Calculated properties

crystal  space group  case  method  volume [Å³ per atom]  observed
Ge1 Pd2 Si1 Ti2  R3m  -  LDA  16.3  -
Au1 Hf1 Ni4  F-43m  -  GGA-PBEsol  12.7  -
SrPdAs  Cmcm  -  r2SCAN+rVV10  23.4  -
CV2  P-3m1  +2.4% uniaxial strain along [11-20]  HISS  10.3  unstrained CV2 (Pbcn): volume = 10.99 Å³/atom (diffraction)
Ag2GaAl2  P2/m  -  PET-OMat-S (machine-learned potential)  18.1  -
C1 Ga2 La1 Ru2  P4/mmm  -  GGA-PBEsol  15.7  -
Hg4 S1 Te3  C2/m  -  MACE-MPA-0 (machine-learned potential)  27.9  -
TiNiAg  I4mm  -  HSE12s  14.5  -
cubic BAs  F-43m  -  SCAN+rVV10  13.6  volume = 13.63 Å³/atom (diffraction)
Hg2ZnSeTe2  Imm2  at 4.5 GPa  PET-OMat-S (machine-learned potential)  29.4  -
Ge1 Si4 Sn3  Pmm2  +1.6% biaxial strain parallel to (010)  rVV10  27.4  -
N2 O2 Pt1  R-3m  at 3 gigapascals  LDA  11.8  -